Simulation summary

## monoclinic RhNaRb2I4Br2 in C2/m, at 1 GPa
AM05 results
average volume per atom: 35.8 Å3/atom

## trigonal RhCdTlCl6 in P312
GGA-PBEsol results
lowest Γ-point phonon frequency excluding acoustic modes (imaginary reported as negative): 28.54 1/cm
relative permittivity ε_r (electronic contribution, averaged over directions): 4.269
direction-averaged n(0): 2.066

## monoclinic Li4S3OH4 in Pm
RPA@r2SCAN results
ΔH_f: -1.10 eV atom⁻¹

## delafossite AlCuO2 in R-3m, +3% biaxial strain in the (10-10) plane
DFT-LDA results
static k value: 9.9
measured: unstrained AlCuO2 (R-3m): static permittivity 5.5 (single crystal, along c, polarized infrared reflectance)

## orthorhombic InCd2Ba2 in Immm
GGA-PBEsol results
lowest Γ-point phonon frequency excluding acoustic modes (imaginary reported as negative): 39.40 1/cm
electron-phonon coupling constant λ: 0.870
mean free path l_e of conduction electrons at 300 K: 2.456 nm

## Mg2ZnS3 in Cc, on the lattice of Mg2ZnSe3
HSE results
theoretical E_gap: 3.34 eV

## tetragonal AlSrN in P4/nmm
GGA-PBEsol results
bulk modulus B_0: 72 GPa

## rock salt MgTe
DFT-LDA results
average volume per atom: 25.0 Å3/atom
measured: MgTe (P63mc): volume 33.00 Å³/atom (diffraction)

## trigonal TlPbRbBr6 in P312
GGA-PBEsol results
average volume per atom: 39.5 Å3/atom

## MnSiO3 in R-3, +0.8% biaxial strain in the (0001) plane
HSE results
cell parameter a: 4.818 Å
c-axis lattice parameter: 14.26 Å
crystallographic density D_x: 4.554 g cm⁻³
average nearest-neighbour interatomic distance: 1.838 Å
shortest center-to-vertex distance in the O coordination polyhedron: 1.780 Å
distance from oxygen to the furthest atom in its first coordination sphere: 2.068 Å
measured: unstrained MnSiO3 (rhodonite, P-1): density 3.71 g/cm³ (298 K)

## tetragonal PdRbCsH4 in P-4n2
MACE-MPA-0 (machine-learned potential) results
average volume per atom: 23.2 Å3/atom

## tetragonal Rh2MnTa in P4/mmm
HSE results
remark: doubtful: it relaxed to a cell whose proportions differ from the given one's by over 8%
ΔH_f: -0.65 eV atom⁻¹

## orthorhombic Zn2PbTe3 in Imm2, on the lattice of HgZn2Te3
GGA-PBEsol results
remark: without LO-TO splitting
highest optical phonon frequency at Γ: 213 1/cm

## Ti2TaWC4 in P2/m
MS0 results
remark: doubtful: it includes the strain energy of another functional's geometry
ΔH_f: -0.55 eV atom⁻¹

## LaSe2 in Immm, +0.75% biaxial strain in the (010) plane
BLYP results
total energy per atom referenced to zero strain: 0.797 meV atom⁻¹
average of the two in-plane principal stresses (tension taken as positive): 0.503 GPa

## tetragonal TaSiAs in P4/nmm
DFT-LDA results
average volume per atom: 15.5 Å3/atom
measured: volume 16.03 Å³/atom (diffraction)